First-principles data

Compound & Symmetry & System & Functional & Remark & net magnetic moment μ [Bohr magnetons per atom] & experiment \\
\hline
Ba2 Co1 Cu2 O2 S2 & I4/mmm & at 3 GPa & DFT (LDA) & - & 0.2 & - \\
Mn1 Se4 V1 & P2/m & - & r²SCAN+rVV10 & - & 0.7 & - \\
Au1 Fe2 Rh1 & C2/m & - & DFT-PBEsol & - & 1.6 & - \\
L12 CrNi3 & - & -1% uniaxial strain along [001] & DFT-r2SCAN & - & 0.5 & - \\
WV3S8 & P-6m2 & on the lattice of WMo3S8 & HSE06+D3(BJ) & - & 0.2 & - \\
Al2 Fe1 Mn1 & P4/mmm & -1% biaxial strain in the (100) plane & LDA (VWN) & - & 0.6 & unstrained Al2 Fe1 Mn1 (alloy, Pm-3m): saturation moment per atom 0.44 μB (2 K, SQUID) \\
FeRhSi2 & P4/mmm & on the lattice of FeCoSi2 & DFT-r2SCAN & - & 0.3 & - \\
In2 N1 O1 Ti6 & Fm-3m & - & LDA (VWN) & - & 0.0 & - \\
F6 Mo1 Sr1 & P312 & - & DFT (LDA) & - & 0.2 & - \\
Ir2 Ni1 & P-3m1 & -2% uniaxial strain along [11-20] & DFT-r2SCAN & - & 0.2 & - \\
Co2 La2 Ni1 Rh1 & C2/m & - & HSE12s & doubtful: it relaxed to a cell whose proportions differ from the given one's by over 8% & 0.7 & - \\
Ir1 Ni1 & P4/mmm & on the lattice of IrRh & DFT-HSE06 & - & 1.1 & - \\
Co5 Pd1 & P-3m1 & at 15 GPa & DFT-r2SCAN & - & 1.6 & - \\
theta-manganese mononitride & I4/mmm & +2.4% biaxial strain in the (001) plane & SCAN & - & 0.0 & - \\
In1 Ni2 Pt3 & P4/mmm & on the lattice of Pt3Ni2Au & DFT-PBEsol & - & 0.3 & - \\
B4 Co1 Fe4 Ni1 & C2/m & - & PBEsol+SOC & - & 0.8 & - \\
Br3 I5 V4 & Cm & - & rVV10 & not the ground state & 1.0 & - \\
Co3 Cu8 Ni1 & P-3m1 & - & WC & - & 0.4 & - \\
C1 N4 Ta3 Ti2 & P-6m2 & - & DFT-PBEsol & - & 0.0 & - \\
Mo1 O8 W3 & Pm-3m & - & DFT-PBEsol & - & 0.7 & - \\
Br7 I1 Mg2 V2 & Cm & - & DFT (LDA) & not the ground state & 0.5 & - \\
Mn1 V1 Zr2 & R-3m & on the lattice of Zr2VW & v2-sregTM & - & 0.0 & - \\
Br2 Cl1 Cr1 & P1 & - & r²SCAN+rVV10 & - & 0.8 & - \\
Fe5 Ga1 & Cmmm & -0.8% biaxial strain in the (001) plane & MS-PBEl & - & 2.0 & - \\
AlB2-type CrB2 & P6/mmm & +1.5% shear strain between [1-100] and [11-20] & MS-B86bl & - & 0.6 & - \\
Co1 Pt2 Sc3 & P4/mmm & - & DFT-HSE06 & - & 0.2 & - \\
Cr2 Sb2 Sr1 & P-3m1 & - & DFT-r2SCAN & - & 1.6 & - \\
Al3 Co4 Sn1 & P4/mmm & on the lattice of Co4Al3Ge & DFT-PBEsol & - & 0.1 & - \\
Cr1 Cu1 Ga2 Rh4 & P4/mmm & - & DFT-HSE06 & - & 0.0 & - \\
copper(II) metasilicate & Pmma & -0.5% biaxial strain in the (001) plane & HSE06+D3(BJ) & not the ground state & 0.2 & - \\
Co1 Cr1 Ta2 & Fm-3m & on the lattice of Ta2CrRu & DFT-HSE06 & - & 0.3 & - \\
H1 O2 Pb1 V1 & P4/mmm & - & WC & not the ground state & 0.3 & - \\